Calculated properties

crystal & space group & system & theory & remark & result & experimental value \\
\hline
aluminum orthotantalate & #13 & - & DFT-PBEsol & - & calculated smallest direct gap 3.876 eV & - \\
hexagonal gadolinium trichloride & - & - & revPBE & - & largest spin moment on one atom 7.049 μB & - \\
tetragonal tungsten silicide & #139 & -2.4% biaxial strain in the (001) plane & PW91 & - & volume 13.2 Å³/atom & unstrained WSi2 (I4/mmm): volume 13.48 Å³/atom (diffraction) \\
1T-stannic selenide & - & +5.4% shear strain between [1-100] and [0001] & SevenNet-l3i5+D3(BJ) (machine-learned potential) & without LO-TO splitting & top optical phonon 217 cm-1 & - \\
PbPdS$_2$ & #74 & - & DFT (r2SCAN) & - & longest distance from Pd to its first shell of neighbours 2.341 Å & - \\
magnesium metasilicate & #161 & +1.2% biaxial strain in the (0001) plane & MACE-MPA-0 (machine-learned potential) & - & volume 8.8 Å³/atom & unstrained MgSiO3 (Pbca): volume 10.42 Å³/atom (diffraction) \\
PbGeSSe & #26 & -1% biaxial strain in the (010) plane & GW (G0W0@PBE) & doubtful & calculated band gap 0.86 eV & - \\
Mn$_2$FeNi & #123 & - & optB88-vdW & - & calculated band gap 0.00 eV & - \\
PtPd2CoSi4 & Pm & - & DFT (LDA) & - & volume 13.5 Å³/atom & - \\
TaSbSe$_5$ & #6 & - & DFT-PBEsol & doubtful: it includes the strain energy of another functional's geometry & energy of formation -0.18 eV/atom & - \\
HfNb3N4 & Pm-3m & - & DFT-PBEsol & - & energy of formation -1.37 eV/atom & - \\
ordered W$_{0.25}$Mo$_{0.75}$Te$_2$ & #25 & - & DFT (LDA) & doubtful & mean electron mass 0.51 m_e & - \\